magnesium copper zinc sulfide Mg2CuZnS4 [No. 99] by r2SCAN meta-GGA -> E_form -1.0 eV/atom
zirconium nitride Zr2N [No. 136] by PET-MAD-S 1.6 (machine-learned potential) -> E_form -1.4 eV/atom
intermetallic Al2MnCu [No. 123] by DFT-LDA (remark: doubtful: it includes the strain energy of another functional's geometry) -> E_form -0.2 eV/atom
gallium carbide Ga4C [No. 215] by MACE-MPA-0 (machine-learned potential) (remark: doubtful: it includes the strain energy of another functional's geometry) -> E_form 0.4 eV/atom
zirconium niobium oxide ZrNbO4 [No. 123] by DFT (PBE) (remark: doubtful: it includes the strain energy of another functional's geometry) -> E_form -2.8 eV/atom
Pb3ZrNb2O9 [Cmmm] by r2SCAN meta-GGA -> E_form -2.3 eV/atom
Mo4S4Se3Te [P3m1] by DFT-LDA (remark: doubtful: it includes the strain energy of another functional's geometry) -> E_form -0.8 eV/atom
cerium yttrium cobalt boride CeYCo6B4 [No. 191] by DFT (PBE) (remark: doubtful: it includes the strain energy of another functional's geometry) -> E_form -0.5 eV/atom
AlB3N3Sb [No. 25] by PBE+D2 (remark: doubtful: it includes the strain energy of another functional's geometry) -> E_form -0.1 eV/atom
strontium zirconium nickel antimonide SrZrNi2Sb2 [No. 160] by MACE-MPA-0 (machine-learned potential) -> E_form -0.7 eV/atom
intermetallic TiTaNb2Ni8 [No. 160] by DFT (PBEsol) -> E_form -0.3 eV/atom
ordered MnVGe0.5Si0.5 [No. 99] by DFT (PBEsol) (remark: not the ground state) -> E_form -0.3 eV/atom
indium gallium arsenide InGa2As3 [No. 156] by DFT-LDA -> E_form -0.3 eV/atom
ordered In0.75Ga0.25Se [No. 156] by r²SCAN+D4 (remark: doubtful: it includes the strain energy of another functional's geometry) -> E_form -0.6 eV/atom
rhombohedral aluminum carbide [No. 166] by PBE+D3(BJ) (remark: doubtful: it includes the strain energy of another functional's geometry) -> E_form -0.2 eV/atom; vs lab value: formation enthalpy -215.8 kJ/mol (298 K)
Li3Ca3CdPb [R-3m] by MACE-MPA-0 (machine-learned potential) -> E_form -0.1 eV/atom
rhombohedral potassium niobate [No. 160] by r2SCAN meta-GGA -> E_form -2.8 eV/atom; vs lab value: KNbO3 (orthorhombic perovskite, Amm2): formation enthalpy -1336 kJ/mol (powder, 298 K, oxide melt solution calorimetry with thermochemical cycle)
ordered Ba2Hg0.5Cd0.5Sn [No. 166] by SevenNet-0 (machine-learned potential) -> E_form -0.6 eV/atom
lithium niobate [No. 99] by DFT (PBE) -> E_form -2.6 eV/atom; vs lab value: LiNbO3 (R3c): formation enthalpy -1338 kJ/mol
GeSn2SiO8 [Cmm2] by MACE-MPA-0 (machine-learned potential) -> E_form -2.0 eV/atom
galena (lead sulfide) by vdW-DF2 -> E_form -0.9 eV/atom; vs lab value: formation enthalpy -100 kJ/mol (298 K)
TiMoS2Se2 [No. 156] by PET-OMAD-S (machine-learned potential) (remark: doubtful: it includes the strain energy of another functional's geometry) -> E_form -1.0 eV/atom
HfNbN2 [R-3m] by PW91 -> E_form -1.6 eV/atom
silver sodium chloride AgNaCl2 [No. 166] by PET-MAD-S 1.6 (machine-learned potential) -> E_form -1.4 eV/atom